With PW91, we obtain for C15 Pt2Na (2.5 GPa) an incompressibility of 133 GPa.

With optB88-vdW, we obtain for rock-salt HfN in Fm-3m a mean density of states in a window of roughly ±0.2 eV centred on E_F of 0.303 states/eV per atom and an average Fermi velocity of 10.96 10⁵ m/s.

With r2SCAN, we obtain for ordered Zn2Sn0.5Si0.5O4 in F-43m a formation enthalpy of -1.89 eV per atom.

Calculations on TiSnO2Te in Pmm2 with LDA (remark: doubtful) yield a cell length c of 5.303 Å.

With LDA, we obtain for B2 AlRu (biaxially strained by +2% in the (001) plane, cell otherwise fixed) a calculated VBM–CBM gap of 0.00 eV. In experiments on unstrained AlRu (Pm-3m), the band gap is 0 eV (metallic, no gap).

Calculations on VGaGe2 in R3m (2 GPa) with LDA yield a mean density of states in a window of roughly ±0.2 eV centred on E_F of 0.668 states/eV per atom and an average Fermi velocity of 4.406 10⁵ m/s.

Calculations on LiSbO2 in Pmma ((001) biaxial strain, ε = +2%) with PBE yield a cell length a of 4.299 Å, a cell parameter along the b axis of 4.383 Å, a cell length c of 6.170 Å, a ρ of 4.590 g/cc, a mean distance to the closest neighbouring atom of 2.028 Å and a distance from antimony to the closest atom in its first coordination shell of 2.115 Å.

With RPBE, we obtain for MoGeSi in I4mm (+3% biaxial strain in the (001) plane, other dimensions held) (remark: doubtful) a mean density of states in a window of roughly ±0.2 eV centred on E_F of 0.131 states/eV per atom.

With PBEsol, we obtain for Pt2NI in P-4m2 a formation enthalpy of 0.58 eV per atom.

With PBE, we obtain for PbTiSr2O6 in P4/mmm (remark: without LO-TO splitting) a highest Γ-point phonon frequency of 727 cm-1.

With r2SCAN, we obtain for CuCdCeO4 in I4mm (uniaxially strained by +0.5% along [110]) an atomic volume of 12.6 Å³ per atom.

With GFN1-xTB (tight binding), we obtain for zincblende GaAs ((110) biaxial strain, ε = -1%) an atomic volume of 23.8 Å³ per atom. As measured, unstrained GaAs (F-43m) has a volume of 22.59 Å³/atom (diffraction).

With PBEsol, we obtain for InGaPAs in R3m (-0.75% uniaxial strain along [0001]) (remark: without LO-TO splitting) a highest Γ-point phonon frequency of 318 cm-1.

With PBEsol, we obtain for CrHf2N3 in C2/c a cell length a of 5.328 Å, a cell parameter along the b axis of 9.323 Å, a cell length c of 5.391 Å, a ρ of 11.82 g/cc, a mean distance to the closest neighbouring atom of 2.160 Å and a lattice parameter β (conventional cell) of 108.9 degrees.

Calculations on TiZnCu2S4 in I-4 with PBE (remark: without LO-TO splitting) yield a highest Γ-point phonon frequency of 389 cm-1.

Calculations on Cu3NbSe2S2 in Cmm2 with HSE06 yield a calculated min. direct gap of 2.886 eV.